Simulation summary

trigonal Al1 As4 Ga3 (P3m1) by PBE → lattice constant a 4.051 Å, lattice constant c 13.33 Å
tetragonal dicobalt boride (I4/mcm) by PBE → volume 8.7 Å³/atom; vs measured: volume = 8.85 Å³/atom (diffraction)
hexagonal hafnium carbide(0001) (P63/mmc), thickness t = 7.0 Å by PBE → electron affinity 3.21 eV
monoclinic Ge3 Se2 Sn1 Te2 (Pm), neutral vacancy on the germanium sublattice (site 1 of 3), 32-atom cell, chemical potentials of the pure elements by RPBE (remark: doubtful: it includes the strain energy of another functional's geometry) → formation energy 0.48 eV
TiSe2, neutral Ti vacancy in a sheet, 36-atom cell, Ti-rich by PET-OMat-S (machine-learned potential) → formation energy 5.29 eV
tungsten disulfide, neutral vacancy on the sulfur sublattice in a sheet, in-plane strain ε_xx = ε_yy = +1.2%, 36 atoms per cell by LDA → electron affinity 4.66 eV
monoclinic Ga1 In3 N6 Sc2 (C2/m) by PET-OMAD-S+D3(BJ) (machine-learned potential) → volume 11.3 Å³/atom
orthorhombic C1 Hf1 N2 Zr2(001) (Immm), thickness t = 9.8 Å by PBE → mean distance to the nearest neighbour 2.225 Å, distance between the film's outermost nuclei 7.987 Å, shortest distance between two atoms 2.156 Å
orthorhombic C1 N3 Nb2 V2 (Imm2) by PBE → density of states within about 0.2 eV of the Fermi level 0.499 states/eV per atom
triclinic Au1 Ge5 Pt1 Sn3 (P1) by PET-OMat-S (machine-learned potential) → bulk modulus 61 GPa
tetragonal Ga1 In1 Te4 Zn1 (I-4) by PET-OMAD-S (machine-learned potential) → volume 31.0 Å³/atom
PbZrBr6 (P312), sheet, 1 layer by LDA → cleavage energy 0.14 J/m2